DFT results

r2SCAN predicts that intermetallic YAu<sub>2</sub>Zn<sub>3</sub> (space group P6/mmm) has a volumetric mass density of 10.51 g/cm³, an E<sub>hull</sub> (compound itself excluded from the hull) of -22 meV atom⁻¹, a cohesive energy of the solid of 3.10 eV/atom and a DOS at E<sub>F</sub> of 0.41 per eV per atom.
r2SCAN predicts that Ag<sub>2</sub>HfTe<sub>3</sub> (silver hafnium telluride) (space group C2/m) has a lattice thermal conductivity along the a axis at 300 K from the Boltzmann transport equation with r2SCAN of 0.76 W m⁻¹ K⁻¹, a lattice thermal conductivity along the b axis at 300 K (BTE, r2SCAN) of 1.02 W m⁻¹ K⁻¹, a κ<sub>L</sub> along c at 300 K (r2SCAN-BTE) of 0.62 W m⁻¹ K⁻¹, a thermal-conductivity-weighted median phonon mean free path at 300 K from r2SCAN BTE calculations of 38.5 nm, an isotopically pure average lattice thermal conductivity at 300 K (r2SCAN, BTE) of 0.81 W m⁻¹ K⁻¹ and a 4-phonon to total scattering rate ratio for heat-carrying modes (phonon BTE, r2SCAN, 300 K) of 19.0 %.
r2SCAN predicts that NbSiAs (space group P4/nmm) has an E<sub>f</sub> of -0.6 eV/atom.
r2SCAN, from the optical spectrum gives Pt<sub>5</sub>CdP (platinum cadmium phosphide) (space group P4/mmm) an intraband plasma frequency of 4.40 eV.
In experiments on AgGaTe2 (I-42d), the formation enthalpy is -119.6 kJ/mol (298 K, EMF). HSE06+D3 gives AgGaTe2 (space group I-42d) an E<sub>f</sub> of -0.3 eV/atom.
r2SCAN predicts that the (001) surface of Cu8SiS6 (space group Pmn21) has a surface energy σ of 0.3 J m⁻².
As measured, TbGa (Cmcm) has a saturation moment per atom of 4.5 μB (CrB type). r2SCAN gives intermetallic TbGa (space group Cmcm) (remark: 4f moments left out) a maximum on-site magnetic moment of 0.09 μ_B, a spontaneous magnetization of 0.06 T, a spin polarization ratio at the Fermi energy (absolute value) of 38 % and an energy advantage of parallel spin alignment over the best alternative arrangement of 9 meV per magnetic atom.
r2SCAN+rVV10 gives Pd<sub>4</sub>As<sub>3</sub>Se<sub>5</sub> (space group R3) a volume per atom of 19 Å^3/atom.
When CaZn2As2 (P-3m1) is measured, the volume is 21.03 Å³/atom (diffraction). r2SCAN predicts that CaZn<sub>2</sub>As<sub>2</sub> (calcium zinc arsenide) (space group P-3m1) has a volume per atom of 21 Å^3/atom.
TASK predicts that Nb<sub>2</sub>O<sub>5</sub> (niobium oxide) (space group C2) has a calculated E<sub>g</sub>^dir − E<sub>g</sub> (TASK) of 0.60 eV.
r2SCAN, from the optical spectrum predicts that Zr<sub>2</sub>PtSi<sub>2</sub> (zirconium platinum silicide) (space group C2/m) has an intraband plasma frequency of 2.88 eV.
Boltzmann equation in r2SCAN, with Zr's mass set to 47.9 gives Zr<sub>3</sub>SnO<sub>8</sub> (zirconium tin oxide) (space group P2) (temperature: 300, mass of: Zr, mass: 47.9) a wave-like tunneling fraction of the lattice thermal conductivity at 300 K from the Boltzmann transport equation in r2SCAN with the mass of one element altered of 6.50 %, a Γ<sub>4ph</sub>/Γ<sub>total</sub> of heat-carrying phonons at 300 K (r2SCAN, BTE, mass of one element changed) of 3.0 %, a mean free path Λ<sub>50</sub> at which the normalized cumulative κ<sub>lat</sub> reaches 0.5 (r²SCAN BTE, one element's mass modified, T = 300 K) of 24.3 nm, a BTE-calculated LTC along the a axis at 300 K using r2SCAN with one element assigned a different mass of 9.17 W m⁻¹ K⁻¹, a b-direction κ<sub>ph</sub> at 300 K from the Peierls–Boltzmann equation at the r²SCAN level, with one element assigned a different atomic mass of 6.07 W m⁻¹ K⁻¹ and a lattice thermal conductivity along the c axis at 300 K (BTE, r2SCAN, one element's mass modified) of 8.52 W m⁻¹ K⁻¹.